Calculations on a (110)-oriented surface of alpha-PbO2-type SnO2 (space group Pbcn) (d_slab = 11.0 Å) with r²SCAN yield a calculated direct gap Eg,dir of 1.778 eV. In the lab, SnO2 (Pbcn) shows a band gap of 3.74 eV (film, optical transmission).

Calculations on a neutral nitrogen vacancy (VN) (next to 2 Ti and 4 Zr) in monoclinic Hf3Zr3Ti2N8 (space group Cm) (48-atom host supercell, chemical potentials taken from the elemental phases) with r²SCAN yield a formation energy E_f of 3.37 eV.

Calculations on tetragonal LaTi2O6 (space group I-42m) with SCAN (remark: doubtful: it includes the strain energy of another functional's geometry) yield a formation energy of -3.25 eV atom⁻¹.

With r²SCAN+SOC, we obtain for orthorhombic HfZrIn2N4 (space group Imma) (remark: doubtful: it includes the strain energy of another functional's geometry) a formation energy of -0.84 eV atom⁻¹.